Simulation summary

According to r2SCAN+rVV10, KB6 [Pm-3m] has an a-axis lattice constant of 4.205 Å. When KB6 (Pm-3m) is measured, a = 4.232 Å (CaB6 type, 300 K, X-ray diffraction). According to revTPSS, spinel cadmium chromium sulfide has a V/N of 19.3 Å³/atom. As measured, it has a volume of 19.05 Å³/atom (diffraction). According to vdW-DF3-opt2, bcc Fe [Im-3m] has an a-axis lattice constant of 2.806 Å. When Fe (Im-3m) is measured, a = 2.87 Å (298 K). According to r2SCAN+D3, Nb2K4S11 [Pca2_1] has an a-axis lattice constant of 13.090 Å, a unit-cell edge length b of 7.402 Å and a c lattice constant of 17.826 Å. In the lab, it shows a = 13.107, b = 7.471, c = 17.966 Å (293 K, diffraction, on the paper's own axes). According to optB86b-vdW, zirconium silicon sulfide [P4/nmm] (remark: without LO-TO splitting) has a highest phonon wavenumber at q = 0 (without LO–TO splitting) of 345 cm^-1. Measurements on it find a highest zone-centre phonon of 347 cm⁻¹ (tetragonal PbFCl-type, single crystal, 300 K, Raman spectroscopy). According to RPBE, gadolinium vanadate [I4_1/amd] has a K0 of 106 GPa. As measured, it has a bulk modulus of 114.6 GPa (powder, ultrasonic measurements). At the revPBE+D3 level, monoclinic KClO3 [P21/m] shows an a-axis lattice constant of 4.756 Å, a unit-cell edge length b of 5.678 Å, a c lattice constant of 7.072 Å and an angle β between lattice vectors a and c of 108.49 degrees. Measurements on it find a = 4.657, b = 5.591, c = 7.099 Å (single crystal, single-crystal X-ray diffraction, on the paper's own axes). According to vdW-DF2, C40 TaSi2 [P6422] has an E_form of -0.05 eV atom⁻¹. Experiment gives TaSi2 (P6422) a formation enthalpy of -28.5 kcal/mol (hexagonal, 298 K). At the MS2 level, indium nitride shows a K0 of 136 GPa. In the lab, it shows a bulk modulus of 139 GPa (wurtzite, X-ray). At the rVV10 level, ScGdS3 [Pnma] (remark: in its own antiferromagnetic order) shows a net magnetic moment μ of 0.00 Bohr magnetons per atom. At the SCAN level, zincblende cadmium sulfide shows a sound velocity, longitudinal of 4.22 km s⁻¹, a speed of sound (shear) of 1.92 km s⁻¹ and a Debye temperature TD of 217 K. When CdS (P63mc) is measured, the transverse speed of sound is 1.76 km/s and the Debye temperature is 219 K. When CdS (hexagonal, point group 6mm, P63mc) is measured, the longitudinal speed of sound is 4500 m/s (single crystal, extensional mode). At the vdW-DF-cx level, ZnCo2O4 [Fd-3m] shows an E_form of -1.33 eV atom⁻¹.